First-principles data

In2GaAlN4 (space group Pm) was studied in GW (G0W0 from PBE), where its calculated E_gap equals 1.67 eV.

rhombohedral perovskite lanthanum cobaltate was studied in r²SCAN, where its electronic DOS in a window of about ±0.2 eV centered on the Fermi energy equals 0.151 states/eV per atom, its spin polarization near EF equals 34.83 % and its largest local magnetic moment (spin contribution) equals 1.778 μB.

Within PET-OMat-S (machine-learned potential), rhombohedral barium metatitanate (-1.5% uniaxial strain along [0001]) is found to have a cell volume per atom of 13.4 Å3/atom. In the lab, unstrained BaTiO3 (R3m) shows a volume of 12.85 Å³/atom (diffraction).

Within vdW-DF2, LiBiO2 (space group P4mm, no. 99) is found to have a lowest optical phonon frequency at Γ (imaginary shown as negative) of 196.9 cm^-1.